Simulation summary

monoclinic Sn$_{2}$GeSiO$_{8}$ [#6] was studied in DFT (r2SCAN), where its crystal density equals 6.286 g/cm3 and its mean nearest-neighbour distance equals 1.893 Å.
Fe2Co2Au3 [I4mm] was studied in DFT-PBE, where its crystal density equals 13.54 g/cm3, its mean nearest-neighbour distance equals 2.616 Å, its cell length a equals 2.790 Å, its unit cell dimension c equals 25.86 Å and its mean Au-site bond distance (CN = 12) equals 2.828 Å.
3R-silver indium oxide was studied in DFT-PBE, where its crystal density equals 6.882 g/cm3, its mean nearest-neighbour distance equals 2.127 Å, its cell length a equals 3.340 Å, its unit cell dimension c equals 19.09 Å and its mean Ag-site bond distance (CN = 2) equals 2.098 Å. As measured, it has a = 3.276, c = 18.875 Å (3-layer polytype, powder X-ray diffraction).
Ir2Cu [I4/mcm] was studied in DFT-PBE, where its crystal density equals 17.79 g/cm3, its mean nearest-neighbour distance equals 2.415 Å, its cell length a equals 6.184 Å, its unit cell dimension c equals 4.372 Å and its mean Ir-site bond distance (CN = 5) equals 2.596 Å.
Within DFT-PBEsol, TiSiC2 [P3m1] is found to have a crystal density of 3.582 g/cm3, a mean nearest-neighbour distance of 1.930 Å, a cell length a of 3.191 Å, a unit cell dimension c of 10.51 Å and a mean Ti-site bond distance (CN = 4) of 2.002 Å.
CdHgZn2S4 [P3m1] was studied in DFT-PBE, where its crystal density equals 5.106 g/cm3, its mean nearest-neighbour distance equals 2.433 Å, its cell length a equals 4.017 Å, its unit cell dimension c equals 13.31 Å and its mean Cd-site bond distance (CN = 4) equals 2.530 Å.
Within DFT-PBEsol, ScGaN2 [Pna21] is found to have a crystal density of 4.689 g/cm3, a mean nearest-neighbour distance of 1.979 Å, a cell length a of 5.804 Å, a cell parameter along the b axis of 6.800 Å, a unit cell dimension c of 5.121 Å and a shortest interatomic distance involving Ga of 1.938 Å.
Within DFT-PBEsol, zinc-blende gallium arsenide (at 3 gigapascals) is found to have a crystal density of 5.420 g/cm3 and a mean Ga-site bond distance (CN = 4) of 2.432 Å. Experiment gives GaAs (F-43m) at ambient pressure a density of 5.3169 g/cm³ (single crystal, 298 K).
trigonal PdPtSbSn [#156] was studied in DFT-PBEsol, where its crystal density equals 11.20 g/cm3, its mean nearest-neighbour distance equals 2.735 Å, its cell length a equals 4.108 Å, its unit cell dimension c equals 5.499 Å and its mean Sn-site bond distance (CN = 6) equals 2.743 Å.
Within DFT-PBE, In3AlO6 [R3] is found to have a crystal density of 6.485 g/cm3, a mean nearest-neighbour distance of 2.017 Å, a cell length a of 5.392 Å, a unit cell dimension c of 14.26 Å and a mean Al-site bond distance (CN = 6) of 1.969 Å.
Sn15C [Amm2] was studied in DFT-PBE, where its crystal density equals 5.542 g/cm3, its mean nearest-neighbour distance equals 2.709 Å, its cell length a equals 4.583 Å, its cell parameter along the b axis equals 18.18 Å, its unit cell dimension c equals 12.89 Å and its Sn-site bond distance averaged over the first neighbor shell equals 2.829 Å.
cubic Ba$_{2}$ZrTiO$_{6}$ [#225] (uniaxially strained by -0.5% along [001]) was studied in DFT-PBEsol, where its crystal density equals 6.263 g/cm3, its mean nearest-neighbour distance equals 2.170 Å, its minimum distance from Ti to its nearest neighbors equals 1.972 Å, its longest Ti bond length in the first coordination shell equals 1.987 Å and its avg. transverse strain ε$_{T}$ equals 0.118 %.
trigonal In$_{2}$AlPSb$_{2}$ [#156] was studied in DFT-PBEsol, where its crystal density equals 4.969 g/cm3, its mean nearest-neighbour distance equals 2.590 Å, its cell length a equals 4.377 Å, its unit cell dimension c equals 10.70 Å and its mean P-site bond distance (CN = 4) equals 2.567 Å.
Within DFT-PBEsol, rhombohedral Mn$_{2}$Ni$_{4}$ZnSi [#166] is found to have a crystal density of 8.059 g/cm3, a mean nearest-neighbour distance of 2.403 Å, a cell length a of 3.997 Å, a unit cell dimension c of 19.58 Å and a mean Zn-site bond distance (CN = 14) of 2.621 Å.
Within DFT (r2SCAN), trigonal CaZn$_{2}$O$_{3}$ [#156] is found to have a crystal density of 4.432 g/cm3, a mean nearest-neighbour distance of 2.019 Å, a cell length a of 3.400 Å, a unit cell dimension c of 16.38 Å and a mean Ca-site bond distance (CN = 4) of 2.187 Å.
Within rev-vdW-DF2, hexagonal MoPF [#187] is found to have a crystal density of 5.428 g/cm3, a mean nearest-neighbour distance of 2.384 Å, a cell length a of 2.844 Å, a unit cell dimension c of 12.74 Å and a mean P-site bond distance (CN = 12) of 2.889 Å.
Within DFT-PBEsol, In [Pm-3m] is found to have a crystal density of 7.055 g/cm3, a mean nearest-neighbour distance of 3.001 Å, a cell length a of 3.001 Å and a mean In-site bond distance (CN = 6) of 3.001 Å. Experiment gives In (A6, I4/mmm) a density of 7.31 g/cm³ (298 K).
Pb2TaSnO6 [P4/mmm] was studied in DFT-PBE, where its crystal density equals 9.451 g/cm3, its mean nearest-neighbour distance equals 2.201 Å, its cell length a equals 4.131 Å, its unit cell dimension c equals 8.342 Å and its mean Ta-site bond distance (CN = 6) equals 2.035 Å.
hexagonal AuCoIn [#194] was studied in DFT-PBEsol, where its crystal density equals 13.10 g/cm3, its mean nearest-neighbour distance equals 2.626 Å, its cell length a equals 4.448 Å, its unit cell dimension c equals 5.485 Å and its mean Co-site bond distance (CN = 11) equals 2.787 Å.
Within DFT (r2SCAN), cubic ordered AuIn$_{1.25}$Ga$_{0.75}$ [#215] is found to have a crystal density of 9.835 g/cm3, a mean nearest-neighbour distance of 2.764 Å, a cell length a of 6.425 Å and a mean Au-site bond distance (CN = 8) of 2.783 Å.
Within DFT-PBE, monoclinic Ca$_{2}$ZrRuO$_{6}$ [#12] is found to have a crystal density of 4.881 g/cm3, a mean nearest-neighbour distance of 2.082 Å, a cell length a of 9.621 Å, a cell parameter along the b axis of 5.653 Å, a unit cell dimension c of 5.623 Å and an interaxial angle β in the conventional cell of 124.9 °.
Within DFT-PBE, rhombohedral Fe$_{4}$PtNi$_{2}$ [#166] is found to have a crystal density of 10.18 g/cm3, a mean nearest-neighbour distance of 2.416 Å, a cell length a of 4.129 Å, a unit cell dimension c of 17.76 Å and a mean Pt-site bond distance (CN = 8) of 2.582 Å.
Within DFT-PBE, orthorhombic InGaAlP$_{3}$ [#44] is found to have a crystal density of 3.730 g/cm3, a mean nearest-neighbour distance of 2.422 Å, a cell length a of 3.990 Å, a cell parameter along the b axis of 3.996 Å, a unit cell dimension c of 17.00 Å and a mean P-site bond distance (CN = 4) of 2.450 Å.
rhombohedral Pt$_{3}$TeO$_{6}$ [#146] was studied in DFT-PBE, where its crystal density equals 9.841 g/cm3, its mean nearest-neighbour distance equals 2.053 Å, its cell length a equals 5.203 Å, its unit cell dimension c equals 17.46 Å and its mean Pt-site bond distance (CN = 6) equals 2.241 Å.
trigonal CoAgCu [#156] was studied in DFT-PBEsol (remark: not the ground state), where its crystal density equals 9.836 g/cm3, its mean nearest-neighbour distance equals 2.532 Å, its cell length a equals 2.636 Å, its unit cell dimension c equals 6.464 Å and its mean Ag-site bond distance (CN = 12) equals 2.677 Å.
Within DFT-PBEsol, hexagonal ordered Mg$_{0.25}$Zn$_{0.75}$Te [#186] is found to have a crystal density of 5.186 g/cm3, a mean nearest-neighbour distance of 2.648 Å, a cell length a of 8.693 Å, a unit cell dimension c of 7.151 Å and a mean Mg-site bond distance (CN = 4) of 2.767 Å.
Within DFT-PBE, tetragonal Sr$_{2}$SnTiO$_{6}$ [#123] is found to have a crystal density of 5.576 g/cm3, a mean nearest-neighbour distance of 2.145 Å, a cell length a of 4.031 Å, a unit cell dimension c of 8.024 Å and a mean Ti-site bond distance (CN = 6) of 1.988 Å.
trigonal In$_{3}$Al$_{3}$N$_{5}$P [#156] was studied in DFT-PBE, where its crystal density equals 5.038 g/cm3, its mean nearest-neighbour distance equals 2.064 Å, its cell length a equals 3.402 Å, its unit cell dimension c equals 17.31 Å and its In-site bond distance averaged over the first neighbor shell equals 2.153 Å.
SrBaTi2O6 [Fm-3m] was studied in DFT-PBEsol, where its crystal density equals 5.665 g/cm3, its mean nearest-neighbour distance equals 2.132 Å, its cell length a equals 7.876 Å and its mean Ba-site bond distance (CN = 12) equals 2.785 Å.
tetragonal BaSrOSe [#123] was studied in DFT-PBE, where its crystal density equals 4.798 g/cm3, its mean nearest-neighbour distance equals 2.958 Å, its cell length a equals 4.184 Å, its unit cell dimension c equals 6.325 Å and its mean Se-site bond distance (CN = 6) equals 3.027 Å.
Within DFT-PBE, monoclinic Al$_{4}$PAs$_{2}$Sb [#6] is found to have a crystal density of 3.501 g/cm3, a mean nearest-neighbour distance of 2.467 Å, a cell length a of 5.791 Å, a cell parameter along the b axis of 4.098 Å, a unit cell dimension c of 8.206 Å and an interaxial angle β in the conventional cell of 90.03 °.
MgTiO3 [C2/c] was studied in DFT-PBE, where its crystal density equals 3.129 g/cm3, its mean nearest-neighbour distance equals 1.852 Å, its cell length a equals 10.93 Å, its cell parameter along the b axis equals 8.971 Å, its unit cell dimension c equals 5.726 Å and its interaxial angle β in the conventional cell equals 114.7 °. In the lab, MgTiO3 (geikielite, R-3) shows a density of 4.05 g/cm³ (natural mineral, specific gravity).